| compound | symmetry | case | theory | theoretical electronic band gap [eV] | experiment |
|---|---|---|---|---|---|
| chalcopyrite GaP$_{0.5}$As$_{0.5}$ | - | - | r2SCAN+D3(BJ)-ATM | 1.71 | GaP0.5As0.5 (alloy, F-43m): band gap 2.0 eV (300 K) |
| ordered W$_{0.5}$Mo$_{0.5}$STe | #8 | 2D sheet, 2L | HSE06@PBE | 1.62 | - |
| ordered Ga$_{0.5}$Al$_{0.5}$P$_{0.5}$Sb$_{0.5}$ | #156 | (11-20) facet, film 8.2 angstroms in thickness | HSE06+D3(BJ) | 1.85 | - |
| intermetallic SrCaSn | #62 | (0 1 0) facet, film 5.1 angstroms in thickness | PBE | 0.00 | - |